Benchmark for C2H8N6NiS2 (P21/c)

### Volume
| source | value | notes |
|---|---|---|
| r2SCAN+rVV10 | 9.713 Å³/atom | calculated |
| rVV10 | 9.961 Å³/atom | calculated |
| measured | 10.35 Å³/atom | 293 K, diffraction |